Calculated properties

Hf3Ru6In2Ga in Immm by r²SCAN → crystal density 12.39 g/cm³, average distance from each atom to its closest neighbor 2.719 angstrom, lattice constant a 4.497 angstrom, lattice parameter b 6.368 angstrom, lattice constant c 13.49 angstrom, mean In–neighbor distance (8 nearest neighbors) 2.780 angstrom
CsRbGeCl4 in I4mm, No. 107, +2% uniaxial strain along [110] by r²SCAN → average volume per atom 33.2 Å3/atom
Ba3Sr3S2Se4 in Cm, No. 8 by HSE → average volume per atom 32.5 Å3/atom
Mo2CSi in P6_3/mmc, No. 194 by GGA-PBEsol → density of states within about 0.2 eV of the Fermi energy 0.586 states/eV per atom
Cd2Zn3S3Te2 in Cm, No. 8 by r²SCAN → E_f -0.73 eV atom⁻¹
HfTiN2S in I4mm, No. 107, +1% biaxial strain in the (001) plane, other dimensions held by HSE → calculated band-gap energy 1.70 eV
SnGeO4 in Pmmm by DFT-LDA → average volume per atom 10.4 Å3/atom
YGaO2S in P4mm, No. 99 by r²SCAN → lattice constant a 3.723 angstrom, lattice constant c 5.559 angstrom, crystal density 4.798 g/cm³, average distance from each atom to its closest neighbor 2.091 angstrom
Pt6AgSb in Fm-3m, on the lattice of Pt6CuSb by r²SCAN (remark: without LO-TO splitting) → ω_max(Γ) 212 cm^-1
Si2GeC in C2/m, No. 12 by vdW-DF3-opt2 → density of states within about 0.4 eV of the Fermi energy 0.125 states/eV per atom
ScGaAlN3 in P6_3mc, No. 186 by PET-MAD-S 1.6 (machine-learned potential) → elastic constant C44 60.74 GPa, Poisson's ratio (Voigt–Reuss–Hill average) 0.306, longitudinal wave velocity of the polycrystalline aggregate 8.096 km/s, polycrystalline shear wave velocity 4.282 km/s, θD^el 621.8 K
Ba4SrO5 in I4/m, No. 87, +1.12% shear strain between [110] and [001] by r²SCAN → calculated minimum direct band gap 2.532 eV
BaNi3 in R-3m, No. 166 by AM05+U+SOC → density of states within about 0.2 eV of the Fermi energy 0.930 states/eV per atom
MgCd4Se2Te3 in R3m, No. 160 by DFT-LDA (remark: doubtful: the gap is so narrow that the bands may be inverted) → directionally averaged hole effective mass (harmonic mean) 0.156 m_0
SnPb3S3Se in Cm by PET-OMat-S (machine-learned potential) → E_f -0.52 eV atom⁻¹
LuScHf2Ge8 in Cm, No. 8 by r2SCAN+SOC → E_f -0.55 eV atom⁻¹
Eu2O2Se in P-3m1, No. 164, -2% uniaxial strain along [11-20] by PBEsol+SOC → calculated band-gap energy 0.00 eV
NaAgF6 in R-3, No. 148, +2% uniaxial strain along [1-100] by DFT-LDA → energy difference ΔE with respect to the unstrained lattice 0.310 meV atom⁻¹, σ_uniaxial (tensile > 0) 0.388 GPa
TaSb2N3 in P4/mmm, No. 123 by GGA-PBEsol (remark: without LO-TO splitting) → ω_max(Γ) 410 cm^-1
MgZn2Se2Te in Cm, No. 8 by r²SCAN → lattice constant a 13.83 angstrom, lattice parameter b 4.188 angstrom, lattice constant c 5.924 angstrom, crystal density 4.710 g/cm³, average distance from each atom to its closest neighbor 2.507 angstrom, cell angle beta (conventional cell) 115.1 degrees
CsVCl6 in R-3, No. 148 by DFT-LDA → E_f -1.55 eV atom⁻¹
thortveitite-type Lu2Si2O7 by rev-vdW-DF2 → E_f -3.40 eV atom⁻¹
LiAlCl4 in I-4, No. 82 by MS2 → calculated minimum direct band gap 6.770 eV
ZrAgSn in I4mm, No. 107 by r²SCAN → density of states within about 0.2 eV of the Fermi energy 0.586 states/eV per atom, mean magnitude of the group velocity on the Fermi surface 4.829 10⁵ m/s, direction-averaged ωp 4.679 eV, ħω_p,ab 5.151 eV, Drude plasma energy ħω_p along the c axis 3.554 eV, directionally averaged resistivity–mean free path product 12.82 10⁻¹⁶ Ω m²
Ta3W4Ti in Pmm2 by r²SCAN → electron-phonon resistivity at 300 K 90.8 uOhm cm
In4NP3 in R3m, No. 160, +1% biaxial strain in the (0001) plane by GGA-PBEsol → average volume per atom 23.1 Å3/atom
α-RbN3 by r²SCAN → crystal density 2.840 g/cm³, average distance from each atom to its closest neighbor 1.657 angstrom, lattice constant a 6.314 angstrom, lattice constant c 7.478 angstrom, ⟨d⟩ from the Rb site to its 8 NNs 3.097 angstrom [experiment: density = 2.79 g/cm³ (tetragonal, 298 K), a = 6.36 Å (I, tetragonal, 298 K)]
Hf2Ni in I4/mcm, No. 140 by HSE12s → average volume per atom 18.0 Å3/atom [experiment: volume = 17.95 Å³/atom (diffraction)]
CdHgZnTe3 in Pmm2, No. 25 by Stillinger-Weber (force field) → Voigt–Reuss–Hill shear modulus 17.84 GPa, polycrystalline Young's modulus (Hill) 47.32 GPa, Poisson's ratio (Voigt–Reuss–Hill average) 0.327, longitudinal wave velocity of the polycrystalline aggregate 3.239 km/s, polycrystalline shear wave velocity 1.643 km/s, θD^el 172.9 K
RbNa2BN2 in I4/mmm by r²SCAN (remark: doubtful) → directionally averaged hole effective mass (harmonic mean) 2.422 m_0
Ag5InF8 in C2/m, No. 12 by PET-MAD-S 1.6 (machine-learned potential) → average volume per atom 15.6 Å3/atom
Ta3Mo4 in R-3m, No. 166 by GGA-PBEsol → electron-phonon resistivity at 300 K 4.7 uOhm cm